First-principles data

C15 Al2Yb by revPBE → cell volume per atom 21 Å^3/atom
copper chromium oxide CuCrO2 (space group R-3m) by revPBE → cell volume per atom 11 Å^3/atom; vs experiment: volume = 10.91 Å³/atom (diffraction)
Nb-Ga compound Nb5Ga3 (space group I4/mcm) by HSEsol → cell volume per atom 16 Å^3/atom; vs experiment: volume = 16.78 Å³/atom (diffraction)
Ho2Ba3P4S16 (space group Pbcn) by revPBE+D3 → cell volume per atom 24 Å^3/atom; vs experiment: volume = 24.58 Å³/atom (293 K, diffraction)
In2BP3O12 (space group P63/m) by HSEsol → cell volume per atom 12 Å^3/atom; vs experiment: volume = 12.42 Å³/atom (293 K, diffraction)
CsNO3 (space group P31) by PET-MAD (a learned potential that was trained on r2SCAN), at its own relaxed structure and not DFT's → cell volume per atom 18 Å^3/atom; vs experiment: volume = 17.70 Å³/atom (diffraction)
spinel Cr2CdS4 (space group Fd-3m) by revPBE+D3 (remark: D3 may have made this false) → cell volume per atom 19 Å^3/atom; vs experiment: volume = 19.05 Å³/atom (diffraction)
Pd-Pb compound PdPb2 (space group I4/mcm) by optB88-vdW → cell volume per atom 24 Å^3/atom; vs experiment: volume = 22.95 Å³/atom (diffraction)
gallium chloride GaCl3 (space group C2/m) by optB88-vdW → cell volume per atom 29 Å^3/atom; vs experiment: volume = 29.31 Å³/atom (diffraction)
KB3O5 (space group P21/c) by GGA-PBEsol → cell volume per atom 12 Å^3/atom
A15 IrTi3 by r2SCAN+D3 → cell volume per atom 15 Å^3/atom; vs experiment: volume = 15.71 Å³/atom (diffraction)
thiospinel Cr2MnS4 by MS2 → cell volume per atom 18 Å^3/atom; vs experiment: volume = 18.45 Å³/atom (diffraction)
RbH2PO4 (space group I-42d) by r2SCAN0 → cell volume per atom 13 Å^3/atom; vs experiment: RbH2PO4 (Fdd2): volume = 13.04 Å³/atom (diffraction)
Na2CdSnS4 (space group C2) by LAK → cell volume per atom 27 Å^3/atom
B2 RhY by GGA-PBEsol → cell volume per atom 19 Å^3/atom; vs experiment: volume = 19.77 Å³/atom (diffraction)
CsTi3Bi5 (space group P6/mmm) by AM05 → cell volume per atom 31 Å^3/atom
tellurantimony (Sb2Te3) by DFT-LDA → cell volume per atom 31 Å^3/atom; vs experiment: volume = 31.97 Å³/atom (302 K, diffraction)
portlandite (CaO2H2) by r2SCAN+D4 → cell volume per atom 11 Å^3/atom; vs experiment: volume = 10.96 Å³/atom (298 K, diffraction)
cubic CdF2 by AM05 → cell volume per atom 13 Å^3/atom; vs experiment: volume = 13.03 Å³/atom (diffraction)
P2Se5 (space group P21/c) by GGA-PBEsol → cell volume per atom 25 Å^3/atom; vs experiment: volume = 26.97 Å³/atom (295 K, diffraction)
thallium bismuth telluride TlBiTe2 (space group R-3m) by optB86b-vdW → cell volume per atom 35 Å^3/atom
Pb4V2O21Se6 (space group Fdd2) by GGA-PBEsol → cell volume per atom 15 Å^3/atom; vs experiment: volume = 15.07 Å³/atom (296 K, diffraction)
Y-Au compound YAu3 (space group Pmmn) by GGA-PBEsol → cell volume per atom 19 Å^3/atom
antifluorite Na2Te by MACE-MPA-0 (a learned potential that was trained on PBE), at its own relaxed structure and not DFT's → cell volume per atom 32 Å^3/atom; vs experiment: volume = 32.60 Å³/atom (diffraction)